{"compound": "TaW2Cr", "space_group": "Imm2", "method": "MACE-MPA-0 (machine-learned potential)", "volume per atom [Å^3/atom]": 15.5}
{"compound": "rocksalt InP", "system": "-1% (110) biaxial strain", "method": "r2SCAN", "volume per atom [Å^3/atom]": 20.5, "lab value": "unstrained InP (F-43m): volume 25.41 Å³/atom (diffraction)"}
{"compound": "NaBHfO4", "space_group": "I-4", "method": "HSE06", "volume per atom [Å^3/atom]": 13.8}
{"compound": "GeTa", "space_group": "I41/amd", "method": "PBEsol", "volume per atom [Å^3/atom]": 16.3}
{"compound": "AlCOSc", "space_group": "P63mc", "system": "-1.6% axial strain in the [1-100] direction", "method": "PBEsol", "volume per atom [Å^3/atom]": 11.4, "lab value": "unstrained AlCOSc (R-3m): volume 11.55 Å³/atom (293 K, diffraction)"}
{"compound": "HgMg5S3Se3", "space_group": "P3m1", "method": "BEEF-vdW", "volume per atom [Å^3/atom]": 25.8}
{"compound": "CdCu2Se3SnTe", "space_group": "Cm", "system": "-1.5% (010) biaxial strain", "method": "r2SCAN", "volume per atom [Å^3/atom]": 25.5}
{"compound": "InIr7", "space_group": "Fm-3m", "method": "HSE06", "volume per atom [Å^3/atom]": 14.5}
{"compound": "CdCsLiO2", "space_group": "C2/m", "method": "r2SCAN", "volume per atom [Å^3/atom]": 17.0}
{"compound": "F6NaRb2Zn", "space_group": "Fm-3m", "method": "SevenNet-0 (machine-learned potential)", "volume per atom [Å^3/atom]": 16.1}
{"compound": "CuLi2S4Sb", "space_group": "I-4", "method": "SevenNet-l3i5 (machine-learned potential)", "volume per atom [Å^3/atom]": 21.4}
{"compound": "ordered Mg0.2Cd0.2Zn0.6Se", "space_group": "Imm2", "method": "MACE-MPA-0 (machine-learned potential)", "volume per atom [Å^3/atom]": 25.6}
{"compound": "ordered Be2Si0.5Ge0.5", "space_group": "R-3m", "method": "LDA", "volume per atom [Å^3/atom]": 12.0}
{"compound": "LiNaSe3Zr", "space_group": "C2/m", "method": "PET-MAD-S 1.6 (machine-learned potential)", "volume per atom [Å^3/atom]": 22.3}
{"compound": "CuGaIrPd", "space_group": "F-43m", "method": "PET-OMat-S (machine-learned potential)", "volume per atom [Å^3/atom]": 13.9}
{"compound": "TiNbCN", "space_group": "Pmma", "method": "r2SCAN", "volume per atom [Å^3/atom]": 10.4}
{"compound": "Ta3W2Cu", "space_group": "P4/mmm", "method": "r2SCAN", "volume per atom [Å^3/atom]": 16.2}
{"compound": "CaMg2Ni2", "space_group": "I4/mmm", "method": "vdW-DF2", "volume per atom [Å^3/atom]": 19.9}
{"compound": "Mg2Cu3As", "space_group": "R-3m", "method": "vdW-DF-cx", "volume per atom [Å^3/atom]": 14.9}
{"compound": "In4NP3", "space_group": "Cm", "method": "GFN1-xTB (tight binding)", "volume per atom [Å^3/atom]": 24.2}
{"compound": "AlS3TeTlZn", "space_group": "P1", "method": "PBEsol", "volume per atom [Å^3/atom]": 24.6}
{"compound": "C2GaTi3 MAX phase", "method": "r2SCAN", "volume per atom [Å^3/atom]": 12.5}
{"compound": "AsBr2Cd4Sb", "space_group": "I-4", "method": "r2SCAN", "volume per atom [Å^3/atom]": 33.1}
{"compound": "Au3Sn", "space_group": "Pmmn", "method": "r2SCAN", "volume per atom [Å^3/atom]": 19.1}
{"compound": "ordered Ba0.5Sr0.5CaSi0.75Ge0.25", "space_group": "I4mm", "method": "HSE06", "volume per atom [Å^3/atom]": 32.8}
{"compound": "ordered Ge0.5Sn0.5S1.5Te0.5", "space_group": "P3m1", "system": "-1.5% (0001) biaxial strain", "method": "HSE06+D3(BJ)", "volume per atom [Å^3/atom]": 21.3}
{"compound": "zircon-type LaO4V", "method": "BEEF-vdW", "volume per atom [Å^3/atom]": 15.7, "lab value": "LaO4V (P21/c): volume 13.91 Å³/atom (diffraction)"}
{"compound": "CsAg2Cl3", "space_group": "Immm", "method": "GAM", "volume per atom [Å^3/atom]": 30.9}
{"compound": "As4Cl4SSe3", "space_group": "Cm", "method": "HSE06+D3(BJ)", "volume per atom [Å^3/atom]": 23.9}
{"compound": "Ag5Sn", "space_group": "C2", "method": "r2SCAN", "volume per atom [Å^3/atom]": 18.2}
{"compound": "MoSi8TiW2", "space_group": "Pmmm", "method": "PBEsol", "volume per atom [Å^3/atom]": 13.4}
{"compound": "ordered Cd0.75Hg0.25S", "space_group": "P-43m", "method": "Stillinger-Weber (force field)", "volume per atom [Å^3/atom]": 24.9}